{"compound": "HfO2", "space_group": "P42/nmc", "method": "PBE+U", "remark": "without LO-TO splitting", "highest Γ-point phonon frequency [cm-1]": 660, "experiment": "HfO2 (P21/c): highest zone-centre phonon 773 cm⁻¹ (Raman scattering)"}
{"compound": "cubic ReO3", "space_group": "Pm-3m", "method": "PET-OMat-S (machine-learned potential)", "remark": "without LO-TO splitting", "highest Γ-point phonon frequency [cm-1]": 682}